First-principles data

We ran HSE06@PBE on In3GaN4 (C2/m, monoclinic) (+1.6% biaxial strain parallel to (001)) and found that its calculated lowest direct bandgap is 1.681 eV.

We ran PET-OMAD-S (machine-learned potential) on Sr4Cd4Pb3Te3 (Cm, monoclinic) and found that its bulk modulus K is 31 GPa.

As measured, CrSe2 (1H (trigonal prismatic) monolayer, P63/mmc) has a band gap of 0.75 eV (monolayer, film, nanostructure, scanning tunneling spectroscopy). We ran r²SCAN+rVV10 on 2H-chromium diselenide (+2% biaxial strain parallel to (0001)) and found that its calculated lowest direct bandgap is 0.677 eV.

We ran LDA on vanadium disulfide (Pbcn, orthorhombic) and found that its electronic density of states near the Fermi level (within about 0.4 eV) is 0.644 states/eV per atom.

We ran r2SCAN on Ge3Si3N8 (Cc, monoclinic) (20 GPa) and found that its a-axis length is 7.772 Å, its unit-cell parameter b is 13.42 Å, its c-axis lattice parameter is 5.619 Å, its ρ is 4.694 g/cm3, its ⟨d_NN⟩ is 1.710 Å and its minimum first-shell coordination distance d_min of Si is 1.676 Å.

When Sn3SiO8 (C2/m, monoclinic) (+0.5% biaxial strain parallel to (001)) is calculated with r2SCAN, the atomic volume is 11.0 Å^3/atom.

In the lab, unstrained Sb (R-3m) shows a highest zone-centre phonon of 155.8 cm⁻¹ (single crystal, 7 K, femtosecond pump-probe reflectivity). When rhombohedral Sb (R-3m) (-1% biaxial strain in the (0001) plane) is calculated with PBEsol (remark: without LO-TO splitting), the highest optical phonon frequency at Γ is 139 cm-1.

We ran LDA on CsInS2 (I-42d) and found that its electron effective mass m* is 0.33 m₀.

We ran MACE-MPA-0 (machine-learned potential) on Zr4CdAlC2 (P-6m2, hexagonal) (remark: without LO-TO splitting) and found that its highest optical phonon frequency at Γ is 467 cm-1.

When In4Te3S (Cmmm, orthorhombic) is calculated with PBEsol (remark: doubtful: it includes the strain energy of another functional's geometry), the formation energy per atom is -0.26 eV per atom.

When Na2Be2O3 (P21/c) (+2.25% shear strain between [001] and [010]) is calculated with PBEsol, the ⟨d_NN⟩ is 1.800 Å, the minimum first-shell coordination distance d_min of Na is 2.186 Å and the maximum first-shell Na–neighbour separation r_max is 2.317 Å.

When TiCo (Pm-3m) is measured, the formation enthalpy is -82.6 kJ/mol (298 K, direct synthesis calorimetry). When TiCo (P4/nmm, tetragonal) is calculated with vdW-DF2 (remark: doubtful: it includes the strain energy of another functional's geometry), the formation energy per atom is -0.12 eV per atom.

When BaCaRu2O6 (Imm2, orthorhombic) is calculated with AM05, the atomic volume is 12.1 Å^3/atom.

When HfPtS4 (P2/m) (-0.75% biaxial strain in the (100) plane) is calculated with SevenNet-0+D3(BJ) (machine-learned potential), the atomic volume is 18.7 Å^3/atom.

In experiments on LiBiO3 (Pccn), the optical gap is 1.8 eV (diffuse reflectance). We ran HSE06@PBE on LiBiO3 (R-3) and found that its calculated lowest direct bandgap is 2.765 eV.

When Nb3VSe4Te4 (P3m1, trigonal) (+3% biaxial strain parallel to (10-10)) is calculated with PBEsol, the calculated electronic band gap is 0.00 eV.

When MgLa6Al (P4/mmm, tetragonal) is calculated with PET-OMAD-S (machine-learned potential), the bulk modulus K is 35 GPa.

We ran PBE+D3(BJ) on WSSe (Imm2, orthorhombic) and found that its formation energy per atom is -0.75 eV per atom.

Experimentally, BaTiO3 (P4mm) has a highest zone-centre phonon of 515 cm⁻¹ (single crystal, Raman). When cubic BTO (Pm-3m, cubic) is calculated with r2SCAN (remark: without LO-TO splitting), the highest optical phonon frequency at Γ is 470 cm-1.

We ran PBEsol on YSc2InN4 (I-4m2) (+2.25% biaxial strain in the (001) plane, other dimensions held) and found that its ⟨d_NN⟩ is 2.256 Å, its minimum first-shell coordination distance d_min of N is 2.208 Å and its maximum first-shell N–neighbour separation r_max is 2.413 Å.

When Cd2SnSiO6 (R3, rhombohedral) is calculated with r2SCAN, the calculated electronic band gap is 2.26 eV.

We ran PBE on RuCu2 (Fm-3m, cubic) and found that its DOS(E_F) is 0.545 states/eV per atom, its spin polarization near E_F is -44.39 %, its elastic tensor component C11 is 125.5 GPa, its elastic tensor component C12 is 121.5 GPa, its elastic tensor component C44 is -5.27 GPa and its maximum local spin moment is 1.433 μB.

We ran PBE on HgZnO2 (Cmmm) and found that its formation energy per atom is -0.78 eV per atom.

In experiments on unstrained ZnO (zinc blende, F-43m), the band gap is 3.27 eV. When zinc(II) oxide (F-43m, cubic) (+1.6% strain applied along the [111] axis) is calculated with GW (G0W0@PBE), the calculated lowest direct bandgap is 1.622 eV.